Simulation summary

DFT-PBEsol run on Cs2GeF6 (cesium hexafluorogermanate) (space group Fm-3m, No. 225) (remark: without LO-TO splitting) finished: highest zone-center phonon frequency = 573 cm-1; vs experimental value: highest zone-centre phonon 614 cm⁻¹ (powder, Raman)
MACE-MPA-0 (machine-learned potential) run on ordered PtGe0.5Si0.5 (space group Pmc2_1, No. 26) finished: shear modulus (Hill average) = 52.47 GPa, Young's modulus (Hill average) = 142.4 GPa, Poisson's ratio (Hill average) = 0.357, longitudinal speed of sound in a polycrystal = 4.303 km/s, transverse speed of sound in a polycrystal = 2.027 km/s, elastic Debye temperature = 269.8 K
DFT-PBE run on RhRu3 (space group P-6m2, No. 187), -1.5% biaxial strain parallel to (0001), zero out-of-plane strain finished: lowest optical phonon at the zone centre (negative if imaginary) = 126.2 cm⁻¹
DFT-PBE run on Li2Ag2Sn2Sb3As (space group Fmm2) finished: volume = 27.2 Å³/atom
DFT (LDA) run on InSbSe3, 2D slab finished: hole mass (harmonic mean over directions) = 0.325 m_e
r2SCAN+rVV10 run on Ti2W2S7Se (space group Pm, No. 6) finished: density of states within about 0.4 eV of the Fermi level = 0.436 states/eV per atom
MACE-MPA-0 (machine-learned potential) run on SnNiAuIn (space group P3m1, No. 156) finished: shear modulus (Hill average) = 30.34 GPa, Young's modulus (Hill average) = 81.15 GPa, elastic constant C11 = 113.1 GPa, elastic constant C12 = 67.06 GPa, elastic constant C13 = 57.85 GPa, elastic constant C33 = 162.6 GPa
DFT-PBEsol run on LiMg7 (space group P-6m2, No. 187), -1% isotropic strain within the (0001) plane finished: volume = 21.6 Å³/atom
DFT-PBEsol run on Sr2ZrTiO6 (space group P4/mmm) finished: volume = 13.0 Å³/atom
DFT-PBEsol run on Mg3Cd3S5Se (space group P3m1, No. 156) finished: mean electron effective mass = 0.18 m_e
DFT-PBE run on Bi2In2Ni3 (space group C2/m, No. 12), +2.4% biaxial strain parallel to (010), zero out-of-plane strain finished: density of states within about 0.2 eV of the Fermi level = 0.494 states/eV per atom
B3LYP run on Ga4ScYN6 (space group Cm, No. 8), -0.8% isotropic strain within the (100) plane finished: calculated smallest direct gap = 4.376 eV
CHGNet 0.3.0 (machine-learned potential) run on MoW6N7 (space group P-6m2, No. 187), +2% isotropic strain within the (11-20) plane finished: volume = 10.5 Å³/atom
DFT-PBEsol run on Nb5Te4 (space group I4/m, No. 87) finished: density of states within about 0.2 eV of the Fermi level = 0.592 states/eV per atom
DFT-PBEsol run on Sn2CuAg5 (space group Pmm2, No. 25), +3% isotropic strain within the (001) plane finished: volume = 18.0 Å³/atom
r2SCAN+rVV10 run on ZrTe2 (space group P-3m1) finished: volume = 31.0 Å³/atom